We ran r²SCAN on Ca₃YO₄ (C2/m) and found that its formation energy per atom is -3.15 eV per atom.

We ran r²SCAN on δ-TaNi₃ and found that its atomic volume is 12.0 A^3/atom. Measurements on it find a volume of 12.34 Å³/atom (diffraction).